Calculated properties

With PBE0, we obtain for a neutral O vacancy (site 3 of 4) in ZrTiO4 [Pc] (24-atom cell) a calculated largest gap near EF of 2.816 eV and a calculated occupied-unoccupied gap of 2.148 eV. In experiments on undoped ZrTiO4 (alloy, Pbcn), the band gap is 3.65 eV (diffuse reflectance at room temperature). Calculations on CdZnTe2 [P1] with DFT (r2SCAN) yield a calculated largest gap near EF of 1.367 eV and a calculated occupied-unoccupied gap of 1.367 eV. Calculations on the neutral point defect V_Ta in Ba2AlTaO6 (barium aluminum tantalate) [Fm-3m] (40-atom cell) with HSE06+D3(BJ)-ATM yield a calculated largest gap near EF of 4.452 eV, a calculated occupied-unoccupied gap of 0.000 eV, a net spin magnetisation per cell of 5 μB and a largest local magnetic moment (spin contribution) of 0.536 μB. Calculations on Zn2SSe [R3m] with DFT (PBE) yield a calculated largest gap near EF of 1.351 eV and a calculated occupied-unoccupied gap of 1.351 eV. Calculations on the point defect Sb_Si in sinoite (disilicon dinitride oxide) (1 in 12) with PBE0@PBE (remark: doubtful) yield a calculated largest gap near EF of 2.332 eV. With DFT (r2SCAN), we obtain for wurtzite CdS [P63mc] (under -0.8% of biaxial strain in the (0001) plane) a calculated largest gap near EF of 1.521 eV and a calculated occupied-unoccupied gap of 1.521 eV. In the lab, unstrained CdS (P63mc) shows a band gap of 2.4 eV (295 K). With HSE06@PBE, we obtain for the neutral point defect Si_Ge (site 2 of 3) in Si3Ge3N8 [Pm] (28-atom cell) a calculated largest gap near EF of 4.584 eV and a calculated occupied-unoccupied gap of 4.584 eV. With B3LYP, we obtain for ferroelectric lithium tantalate a calculated largest gap near EF of 5.629 eV and a calculated occupied-unoccupied gap of 5.629 eV. As measured, it has an optical gap of 4.7 eV (near-stoichiometric ferroelectric LiTaO3, UV-visible-NIR absorption).